Compound; Symmetry; Case; Theory; Remark; Result; observed
Cu2ZnGeS2Se2; Pmn21; (110) surface, 10.0 Å film; PBEsol; -; theoretical band-gap energy 1.0 eV; Cu2ZnGeS2Se2 (alloy, I-4): band gap 1.69 eV (film, external quantum efficiency edge)
Bi2 O6 Sn1 Sr1; R3; V_Bi× (site 1 of 2), 30-atom cell, chemical potentials of the pure elements; PBEsol; doubtful: two programs disagree under PBEsol; formation energy E_f 4.8 eV; -
(010) O7 Ti2 V2 surface; P-1; 5.0 Å thick film; r²SCAN+rVV10; -; IP 5.0 eV; -
Al8 Co3 Pt2 Rh1; Cm; -; r²SCAN+rVV10; -; formation energy per atom -0.7 eV/atom; -
Cr3Al4; I4/mmm; -; r²SCAN+rVV10; -; "DOS near EF (about ±0.4 eV) 0.397 states/eV per atom; spin polarization P close to the Fermi level -17.49 %; maximum spin magnetic moment on a single atom 2.259 μB"; -
C3 Si7; Cm; Bi_Si (site 4 of 7), 1 in every 21 substituted; r²SCAN+D3(BJ)-ATM; -; DOS near EF (about ±0.4 eV) 0.118 states/eV per atom; -
Co3Cu; -; (11-20) film, about 7 Å thick ({110} on the underlying cubic axes), with Pt for the outermost Cu; BEEF-vdW; -; theoretical band-gap energy 0.0 eV; -
(100) ordered SrS0.2Se0.8 surface; I4/mmm; 6.5 Å thick film; HISS; doubtful: it includes the strain energy of another functional's geometry; E_surf 0.9 J/m2; -
Al2 In1 N3; Cc; -; SG4; doubtful: it includes the strain energy of another functional's geometry; formation energy per atom -0.9 eV/atom; -
(10-10) Ca1 O3 Sr2 surface; P-3m1; 12.3 Å thick film; PBEsol; -; EA 2.0 eV; -
(001) Ca1 Ir4 Si2 surface; P42/mnm; 7.6 Å thick film; PBEsol; -; E_vac − EF 4.7 eV; -
Mn2AuC; R-3m; (11-20) surface, 4.3 Å film; WC; -; E_vac − EF 4.1 eV; -
Au2 Ba1 Ga2; I4/mmm; -; LDA; -; DOS near EF (about ±0.4 eV) 0.523 states/eV per atom; -
Bi2 Ni1 O6; P42/mnm; -; HSE06; -; "DOS near EF (about ±0.4 eV) 0.085 states/eV per atom; spin polarization P close to the Fermi level 80.69 %"; -
Cd1 Cu1 Y1; P-62m; -; OFR2; -; formation energy per atom -0.3 eV/atom; -
RuCo2GeSi2; P4mm; -; HSE06; -; theoretical band-gap energy 0.0 eV; -
Al4 As3 Ga3 P4; R3m; S_P (site 2 of 4), 1 in every 12 substituted; LDA; doubtful; "net magnetic moment of the simulation cell (spin only) 0.150 μB; maximum spin magnetic moment on a single atom 0.028 μB"; -
ScNbCo4; F-43m; -; HSE06; -; DOS near EF (about ±0.4 eV) 0.720 states/eV per atom; -
Ag1 Lu1 Sn1; P31m; -; r2SCAN; -; "length of lattice vector a 7.278 angstrom; cell length c 4.417 angstrom"; -
C1 Sn3 Zr5; P63/mcm; -; r2SCAN; -; "length of lattice vector a 8.479 angstrom; cell length c 5.851 angstrom"; a = 8.427, c = 5.8 Å (diffraction)
Pd3 Pt1 W2; Pmm2; -; r²SCAN+SOC; doubtful: it includes the strain energy of another functional's geometry; formation energy per atom -0.1 eV/atom; -
Br4 Cr1 Li1; P2/m; isolated sheet, 3-layer; r2SCAN; -; maximum spin magnetic moment on a single atom 2.852 μB; -
Cs1 Mo3 Te3; P63/m; -; r2SCAN; -; formation energy per atom -0.6 eV/atom; -
Au1 C2 Rb1; P4/mmm; Sr_Rb, 1 in every 8 substituted; optB88-vdW; doubtful: it includes the strain energy of another functional's geometry; ΔE_sub -0.6 eV; -
(001) Ge1 Sc2 Te4 surface; P-1; 12.8 Å thick film; r²SCAN+SOC; -; theoretical smallest direct gap 0.771 eV; -
(11-20) H1 In1 K1 Sb1 surface; R3m; 13.6 Å thick film; MS-PBEl; doubtful: it includes the strain energy of another functional's geometry; E_surf 0.3 J/m2; -
AuZn; P213; (001) surface, 10.0 Å film; HISS+SOC; doubtful: it includes the strain energy of another functional's geometry; E_surf 1.0 J/m2; -
Al1 Pt4 Sc2 Si1; Amm2; -; PBEsol; -; DOS near EF (about ±0.4 eV) 0.333 states/eV per atom; -
(001) low-cristobalite beryllium fluoride surface; -; 5.0 Å thick film; r2SCAN; -; E_surf 0.9 J/m2; -
HfNb2Si2C5; Cm; -; r2SCAN; -; DOS near EF (about ±0.4 eV) 0.319 states/eV per atom; -
C1 Si3 Sn2; Cm; V_Si× (site 3 of 3), calculated in a cell of 36 atoms; r2SCAN; -; "average outward displacement of the defect's nearest neighbors -0.100 angstrom; largest displacement of a host atom 0.336 angstrom"; -
ScAgGa; P63/mmc; (11-20) surface, 6.7 Å film; HSE06; -; theoretical band-gap energy 0.0 eV; -